Computed values

Compound	Symmetry	Functional	Formation energy [eV per atom]	lab value
tausonite (strontium titanate)	-	MACE-MPA-0 (a learned potential that was trained on PBE), at its own relaxed structure and not DFT's	-3.08	formation enthalpy -398.9 kcal/mol
Tl2BiP2S7	C2/c	vdW-DF-cx	-0.40	-
NaBa4Sb3O12	Im-3m	r²SCAN0	-2.37	-
LaRhO3	Pnma	DFT (PBEsol)	-2.20	-
chalcopyrite silver indium selenide	I-42d	revTPSS	-0.33	formation enthalpy -241.8 kJ/mol
calciotantite (CaTa4O11)	-	HSE06, corrected for spin-orbit coupling	-3.06	-
SrHI3O9	P2_1/c	optB88-vdW	-1.01	-
MoF5	C2/m	r²SCANh	-2.70	formation enthalpy -2.396 eV/atom (alkaline hydrolysis calorimetry)